DFT results

r2SCAN run on half-Heusler PtSbSc (#216) finished: volume = 21.4 Å³ per atom
PBE run on erbium iron phosphide Er2Fe12P7 (#174) finished: volume = 11.9 Å³ per atom
MACE-MPA-0 (machine-learned potential) run on Lu-In compound LuIn3 (#221) finished: longitudinal speed of sound in a polycrystal = 3.250 km/s, transverse speed of sound in a polycrystal = 1.801 km/s, elastic Debye temperature = 206.3 K [experimental value: Debye temperature = 151 K (single crystal, Grüneisen-Bloch fit to resistivity)]
PBEsol run on Ru-Co-Al compound RuCoAl2 (#4) finished: computed band gap = 0.00 eV
PBEsol run on Mo3S4Te2, isolated sheet, uniaxial Δa/a0 = -0.8%, with a the shortest lattice vector (remark: doubtful) finished: ionization potential = 4.92 eV
rev-vdW-DF2 run on vanadium molybdenum telluride VMoTe4 (#187) finished: net magnetic moment = 0.14 μB per atom
MS2 run on Ga2AlP3 (Imm2) finished: computed band gap = 1.92 eV
MACE-MPA-0 (machine-learned potential) run on AsLi2NPb (#123), (001) in-plane biaxial strain of -0.5% (remark: without LO-TO splitting) finished: highest zone-center phonon frequency = 503 cm⁻¹
PBEsol run on hexagonal LiO (P63/mmc) finished: hole mass (harmonic mean over directions) = 2.781 m_e
PBE run on O3SiZn (#12), +2% uniaxial deformation along [010] finished: energy relative to the unstrained cell = 3.230 meV/atom, uniaxial stress, positive in tension = 5.185 GPa
PBEsol run on Mn-Sn compound Mn3Sn (#194), (0001) in-plane biaxial strain of +0.5% finished: largest spin moment on one atom = 1.663 μB, energy relative to the unstrained cell = 0.650 meV/atom, mean in-plane stress, positive in tension = 1.715 GPa [experimental value: unstrained Mn3Sn (P63/mmc): ordered moment = 3 μB (for Mn, by neutron diffraction)]
r2SCAN+rVV10 run on cadmium tin zinc oxide CdSn2ZnO4 (#44), P = 1.5 GPa (remark: doubtful) finished: mean electron effective mass = 0.82 electron masses
PBE run on ScSbSeTe2, sheet, +0.5% uniaxial strain along a shortest lattice vector (remark: doubtful: the k-points may have missed a band edge, or a crossing of bands) finished: ionization potential = 5.80 eV
optB88-vdW run on C40 MoSi2 (remark: without LO-TO splitting) finished: highest zone-center phonon frequency = 396 cm⁻¹ [experimental value: MoSi2 (I4/mmm): highest zone-centre phonon = 440 cm⁻¹ (Raman scattering)]
PBEsol run on BrI2KSn (#123) finished: volume = 42.7 Å³ per atom
PBE run on Ti-W-Ta compound TiW2Ta2 (#8), -3.6% strain along the [001] axis, no transverse cell relaxation finished: density of states within about 0.2 eV of the Fermi level = 1.071 states/eV per atom, energy relative to the unstrained cell = 24.08 meV/atom, uniaxial stress, positive in tension = -12.95 GPa
rVV10 run on SnGe4SeTe4 (Cm), -3% biaxial strain in the (100) plane, other dimensions held (remark: doubtful) finished: hole mass (harmonic mean over directions) = 0.154 m_e, energy relative to the unstrained cell = 14.01 meV/atom
PET-OMat-S+D3(BJ) (machine-learned potential) run on indium gallium aluminum nitride InGa4AlN6 (#146) finished: lowest optical phonon at the zone centre (negative if imaginary) = 126.3 cm⁻¹
r2SCAN+D3(BJ) run on AlB7N8 (#8) finished: computed band gap = 2.23 eV
PBE run on Y-Ni-Al compound YNi2Al3 (#191), -4.5% (11-20) biaxial strain, out-of-plane dimension fixed (remark: doubtful: the average over energy may be far from the value at the Fermi level itself, and can even change the other way) finished: density of states within about 0.4 eV of the Fermi level = 0.456 states/eV per atom
PET-OMat-S (machine-learned potential) run on indium gallium aluminum nitride In2GaAlN4 (#6) finished: volume = 13.6 Å³ per atom
PBEsol run on CrTiCN (R3m) (remark: not the ground state) finished: density of states within about 0.2 eV of the Fermi level = 0.754 states/eV per atom, mean Fermi velocity = 2.348 10⁵ m/s, spin polarisation near the Fermi level = 42.49 %, largest spin moment on one atom = 1.608 μB
MS2 run on cubic perovskite O3PbSn, P = 5 GPa finished: computed smallest direct gap = 3.072 eV [experimental value: O3PbSn (Fd-3m) at ambient pressure: band gap = 2.8 eV (powder, UV-vis diffuse reflectance)]
PBEsol run on indium aluminum oxide InAlO3 (#221) finished: density of states within about 0.2 eV of the Fermi level = 0.270 states/eV per atom
PBEsol run on Mn-Fe-Pd-Co compound MnFe2Pd4Co5 (#25) finished: density of states within about 0.4 eV of the Fermi level = 0.991 states/eV per atom, spin polarisation near the Fermi level = -41.39 %, largest spin moment on one atom = 3.545 μB
PBE run on Co2FeSi (Fm-3m) (remark: without LO-TO splitting) finished: highest zone-center phonon frequency = 313 cm⁻¹
rigid-ion Morse (force field) run on ordered Sn0.5Si0.5O2 (#65), (010) in-plane biaxial strain of +0.5% finished: energy relative to the unstrained cell = 1.072 meV/atom, mean in-plane stress, positive in tension = 3.366 GPa
PBEsol run on Ru-Ni compound Ru2Ni (#225) finished: density of states within about 0.2 eV of the Fermi level = 1.618 states/eV per atom, mean Fermi velocity = 3.519 10⁵ m/s, Drude plasma energy (mean over directions) = 7.157 eV, resistivity times mean free path, ρλ (mean over directions) = 4.328 10⁻¹⁶ Ω m²
WC run on Ru-Cu-Al compound RuCu2Al6 (#139) finished: density of states within about 0.2 eV of the Fermi level = 0.397 states/eV per atom
PBE run on HgZnGaSb2 (P2/m) finished: volume = 26.7 Å³ per atom
PBE+D3(BJ) run on bismuth antimonide BiSb (#225) finished: volume = 31.8 Å³ per atom
r2SCAN run on Ni-In-Ga-Zn compound Ni4InGaZn2 (#47) (remark: doubtful: it includes the strain energy of another functional's geometry) finished: formation energy = -0.23 eV per atom